{"formula": "Ca₂SeTe", "sg": "P4/mmm", "xc": "SCAN", "theoretical energy band gap [eV]": 2.15}
{"formula": "antifluorite Na₂Se", "xc": "PBE+D3(BJ)", "CBM effective mass [mₑ]": 0.23}
{"formula": "fluorite-type Al₂Au", "case": "at 7.5 GPa", "xc": "DFT (PBEsol)", "λ_e-ph": 0.311, "electronic mean free path ℓ at room temperature [nm]": 20.01}
{"formula": "zinc-blende ZnSe", "sg": "F-43m", "case": "-2.4% biaxial strain in the (001) plane", "experiment": "unstrained ZnSe (F-43m): volume = 22.55 Å³/atom (diffraction)", "xc": "Stillinger-Weber (force field)", "volume [Å3/atom]": 22.2}
{"formula": "w-AlN", "experiment": "volume = 10.43 Å³/atom (diffraction)", "xc": "AM05", "volume [Å3/atom]": 10.5}
{"formula": "half-Heusler LiCdN", "sg": "F-43m", "xc": "PET-OMAD-S (machine-learned potential)", "E_form [eV/atom]": -0.02}
{"formula": "tetragonal C₂La", "experiment": "band gap = 0 eV (tI6 (CaC2 type), a metal, no gap)", "xc": "RPBE", "theoretical energy band gap [eV]": 0.00}
{"formula": "C₂NTaTi₂", "sg": "P-3m1", "xc": "PET-OMAD-S (machine-learned potential)", "remark": "without LO-TO splitting", "highest phonon wavenumber at q = 0 (without LO–TO splitting) [cm^-1]": 698}